First-principles data

Formula  Space group  Case  Functional  Remark  Maximum zone-center phonon frequency (no LO-TO splitting) [cm⁻¹]  measured
BAs (boron arsenide)  P6₃/mmc  +0.5% (0001) biaxial strain  GFN1-xTB (tight binding)  without LO-TO splitting  827  unstrained BAs (zinc blende, F-43m): highest zone-centre phonon = 698 cm⁻¹ (single crystal, 294 K, Raman spectroscopy)
ZnHg₄S₂Te₃  R3m  -  PET-OMat-S (machine-learned potential)  without LO-TO splitting  250  -
NbNiSi  F-43m  -  DFT (PBE)  without LO-TO splitting  294  -
Si₂N₂O (disilicon dinitride oxide)  Cmc2₁  +2.4% (010) biaxial strain  DFT (PBEsol)  without LO-TO splitting  1017  -
PdLi₂S₂  Immm  -  DFT (r2SCAN)  without LO-TO splitting  466  -
ZnHgCdTe₃  P3m1  -1.2% (0001) biaxial strain  Stillinger-Weber (force field)  without LO-TO splitting  266  -
brucite-type H₂CdO₂  -  -0.8% (0001) biaxial strain  PBE+D3(BJ)  without LO-TO splitting  3685  unstrained H2CdO2 (P-3m1): highest zone-centre phonon = 3607 cm⁻¹ (powder, infrared absorption)
α-tin  Fd3̄m  -  DFT (PBE)  without LO-TO splitting  174  Sn (alpha (diamond cubic), Fd-3m): highest zone-centre phonon = 196.7 cm⁻¹ (film, 300 K, Raman mapping)
CrMoS₄  P6̄m2  -1.2% (0001) biaxial strain  PBE+D3(BJ)  without LO-TO splitting  506  -
NbHfPb₂O₆  P4/mmm  -  MACE-MPA-0 (machine-learned potential)  without LO-TO splitting  628  -
GaInP₂  P3m1  -3% (0001) biaxial strain  GFN1-xTB (tight binding)  without LO-TO splitting  386  unstrained GaInP2 (alloy, F-43m): highest zone-centre phonon = 372 cm⁻¹ (infrared transmission)
t-hafnium oxide  -  -1% (001) biaxial strain  DFT (PBEsol)  without LO-TO splitting  696  unstrained HfO2 (monoclinic, P21/c): highest zone-centre phonon = 774 cm⁻¹ (highest Raman-active mode, Raman spectroscopy)
alpha-PbO2-type titanium dioxide  -  uniaxial strain ε = -0.5% along [001]  DFT (PBEsol)  without LO-TO splitting  807  unstrained TiO2 (rutile, P42/mnm): highest zone-centre phonon = 826 cm⁻¹ (Raman-active B2g mode)
GeBiSbS₄  I4̄m2  -  PET-OMat-S (machine-learned potential)  without LO-TO splitting  228  -
ZnMg₃Se₄  P4̄3m  -  DFT (PBEsol)  without LO-TO splitting  304  -
AlCd₃  P4/mmm  cell parameters taken from Ga₃Al  DFT-LDA  without LO-TO splitting  281  -
Cd₂MgO₃  P3̄m1  -1% (0001) biaxial strain  MACE-MPA-0 (machine-learned potential)  without LO-TO splitting  497  -
V₄CN₃  Pm3̄m  -  SevenNet-l3i5 (machine-learned potential)  without LO-TO splitting  526  -
AuLiTe  Cmcm  -  DFT (PBEsol)  without LO-TO splitting  249  -
Mg2PCl  R3m  -  PBE+D3(BJ)  without LO-TO splitting  406  -
ScCuTe2  P3m1  -  DFT (PBE)  without LO-TO splitting  218  -
TiHfPb₂O₆  Pmm2  -  PET-MAD-S 1.6 (machine-learned potential)  without LO-TO splitting  714  -
WSeTe  -  sheet, +1% biaxial strain in its plane  DFT (PBE)  without LO-TO splitting  272  -
TaSe₂ (tantalum diselenide)  -  sheet, cell parameters taken from TaS₂  PET-OMat-S (machine-learned potential)  without LO-TO splitting  273  -